[r²SCAN] Hg₃S₂Te in I4̄m2: volume = 29.1 Å³ per atom
[r²SCAN] Sr₂AgAuPSb in Cm: volume = 26.0 Å³ per atom
[HSE] RaNiBr₆ in R3̄m: volume = 31.4 Å³ per atom
[r²SCAN] SrPb₅S₆ in C2/m, under an applied pressure of 1.5 GPa: volume = 26.2 Å³ per atom
[GGA-PBEsol] Cs₂RbIrCl₆ in Fm3̄m: volume = 30.8 Å³ per atom
[PET-MAD-S 1.6 (machine-learned potential)] orthorhombic zinc germanium nitride: volume = 11.3 Å³ per atom [observed: volume 11.40 Å³/atom (diffraction)]
[r2SCAN+D3(BJ)] Zr₂SnS₂Se₄ in P3m1, ε_[112̄0] = -1.2%, uniaxial: volume = 24.6 Å³ per atom
[LDA] Cd₃ZnS₃Te in Pm: volume = 25.0 Å³ per atom
[GFN1-xTB (tight binding)] Ga₂Al₃P₃As₂ in R3m, +1% equibiaxial strain in (0001): volume = 22.4 Å³ per atom
[r²SCAN] CaRhAs in P6̄m2: volume = 20.9 Å³ per atom
[PET-OMat-S (machine-learned potential)] Sc2MnAuC in P4/mmm, at 4 GPa (remark: not the ground state): volume = 15.0 Å³ per atom
[r2SCAN+SOC] SrHgSn in P6₃mc, ε_[0001] = +1%, uniaxial: volume = 29.3 Å³ per atom
[PBEsol+D3(BJ)] BaCdO2 in P3121: volume = 18.8 Å³ per atom [observed: BaCdO2 (Pnma): volume 16.86 Å³/atom (diffraction)]
[TM] Y₃AlN in Pm3̄m, -0.8% equibiaxial strain in (111): volume = 21.2 Å³ per atom
[HSE] Y₃Pd₂Zn in P4/mmm: volume = 22.0 Å³ per atom
[r²SCAN] TiMo5Ge2 in P-4m2: volume = 15.0 Å³ per atom
[GGA-PBEsol] Pt₂Co₅NiGe₄ in Fmm2: volume = 12.7 Å³ per atom
[r2SCAN-L] Y₆SnGeC₂ in Fm3̄m: volume = 22.7 Å³ per atom
[r2SCAN+D3(BJ)] Ag₅Sn in P6̄2m, +2% equibiaxial strain in (0001): volume = 18.2 Å³ per atom
[SevenNet-l3i5 (machine-learned potential)] KAgMgS2 in P2/c: volume = 26.7 Å³ per atom
[r²SCAN] TiNb₂Mo₃ in Cmm2, +3.6% equibiaxial strain in (100): volume = 17.2 Å³ per atom
[rev-vdW-DF2] SnGe2Te3 in Cm: volume = 30.9 Å³ per atom
[MACE-MPA-0 (machine-learned potential)] NaBeAs in P4/nmm: volume = 17.5 Å³ per atom [observed: NaBeAs (P63/mmc): volume 18.85 Å³/atom (diffraction)]
[GGA-PBEsol] Cs₂RbWO₃F₃ in R3 (remark: doubtful: the cells may differ in a second way, such as a distortion that only some of them made, so their differences needn't come from the stated change): volume = 19.8 Å³ per atom
[HSE] Mo₂Ru₂CN in Pm: volume = 11.2 Å³ per atom
[LDA] ordered Sn₀.₆Ge₀.₄Te₂ in P3̄m1: volume = 29.1 Å³ per atom
[r²SCAN] double perovskite Ba2ScTaO6 in Fm-3m: volume = 14.0 Å³ per atom
[BEEF-vdW] Hf₃TiC₂N₂ in P4mm: volume = 11.7 Å³ per atom
[r²SCAN] Zn₂Ga₂Sn₂BiSb₅ in C2: volume = 31.2 Å³ per atom
[r²SCAN] Au₃Cu₂Ag in C2/m: volume = 15.6 Å³ per atom
[r²SCAN] SrPb₂Br₅Cl in Cm: volume = 34.9 Å³ per atom
[r2SCAN+D3(BJ)] PtZnSi₄N₄ in P4₂/mcm: volume = 28.3 Å³ per atom